Calculated properties

Formula & Symmetry & Functional & Cell volume per atom [Å³ per atom] & experiment \\
\hline
CsZnSb & I4/mmm & r2SCAN+rVV10 & 52 & - \\
Y$_2$ZrO$_5$ & Cmcm & r2SCAN0 & 15 & - \\
monoclinic AlNbO$_4$ & C2/m & r2SCAN meta-GGA & 12 & - \\
zinc-blende BePo & F$\bar{4}$3m & r2SCAN meta-GGA & 25 & - \\
Sr$_2$C$_3$ & I$\bar{4}$3d & r2SCAN meta-GGA & 18 & - \\
Ni$_2$Be$_2$Ga & I4/mmm & r2SCAN meta-GGA & 10 & - \\
CsNdCuTe$_3$ & Cmc2$_1$ & optB86b-vdW & 34 & - \\
ScPtAs & F-43m & r2SCAN meta-GGA & 19 & - \\
Ca3YO4 & I4/mmm & DFT (PBEsol) & 13 & - \\
BiAuTe & C2/c & r2SCAN+rVV10 & 29 & - \\
1T-RhTe2 & P-3m1 & r2SCAN meta-GGA & 25 & RhTe2 (Pa-3): volume 22.27 Å³/atom (diffraction) \\
Zr3OS5 & Cm & r2SCAN+rVV10 & 22 & - \\
C15 GdCo$_2$ & - & r2SCAN meta-GGA & 16 & - \\
MgPt2O4 & P42/mmc & r2SCAN meta-GGA & 12 & - \\
TiSnB$_2$Se$_6$ & R$\bar{3}$ & optB88-vdW & 24 & - \\
La$_4$O$_4$Se$_3$ & Amm2 & r2SCAN+rVV10 & 21 & volume 21.19 Å³/atom (diffraction) \\
V$_6$PtZn & Pm$\bar{3}$ & r2SCAN meta-GGA & 14 & - \\
GaBCH3F3 & P-3m1 & r2SCAN+D4 & 14 & - \\
Sc$_2$ZrN$_2$ & Immm & r2SCAN meta-GGA & 14 & - \\
Ba$_3$Si$_4$C$_2$ & Ibam & r2SCAN meta-GGA & 27 & - \\
LuHfNb3W3O20 & Cmm2 & r2SCAN+rVV10 & 13 & - \\
Au2Be & I4/mmm & DFT-LDA & 14 & - \\
Ag$_2$PtO$_2$ & Immm & HSE06+D3 & 13 & - \\
MgNb$_2$B$_6$ & P6/mmm & r2SCAN meta-GGA & 9 & - \\